crystal	symmetry	case	method	remark	computed band gap [eV]	measured
BaBC3N3	R-3c	-	HSE06	-	2.88	-
MgCa	Pm3̄m	-	r²SCAN	-	0.00	-
InBiLi₂S₄	C2/c	-	r²SCAN	-	1.22	-
Li2CdI4	I-42m	-	HSE06	-	3.95	-
Nd2Ti3O9	C2/m	-	r²SCAN	4f levels left out	2.42	-
SeO₂ (selenium(IV) oxide)	Ama2	start: r²SCAN	GW (G0W0 from r2SCAN)	-	5.62	-
Zr₃O₃N₂	Cmcm	-	HSE06	-	4.08	-
VRbB₂O₆	Cc	-	r²SCAN	-	2.75	-
SrPbO₃ (strontium plumbate)	R3c	-	an optimally tuned hybrid with spin-orbit coupling	-	1.53	SrPbO3 (Pnma): band gap 1.76 eV (optical)
Co₂NaP₂	I4/mmm	-	r²SCAN	-	0.00	-
H₄F₇N	P1	-	HSE06	-	9.02	-
GaSiO₆P	P1	-	r²SCAN	-	5.47	-
Cd₄CsAsS₃	P3m1	-	r2SCAN+rVV10	-	0.00	-
Be₄RuNiTi₂	P4/mmm	-	PBE	-	0.00	-
RbTaO₄H₂	P31m	-	PBE0	-	5.72	-
KBH₄ (potassium tetrahydroborate)	R3m	-	HSE06	-	7.39	-
Pt₂Ca₂Li	Immm	-	r²SCAN	-	0.00	-
scheelite-type calcium chromate	-	-	HSE06	-	3.58	-
LiNa₂BP₂	P2₁/c	-	HSE06	-	2.41	-
AuLuO₂	R3̄m	-	G0W0 with spin-orbit coupling	-	3.76	-
RbSbBr₆	C2/c	-	HSE06	-	2.03	-
HgTl₃Br₅	P4/mmm	-	HSE06	-	2.35	-
HgHCO₃	C2/m	-	HSE06+D3	-	4.81	-
BiPSe₂S₂	P1̄	-	HSE06	-	2.20	-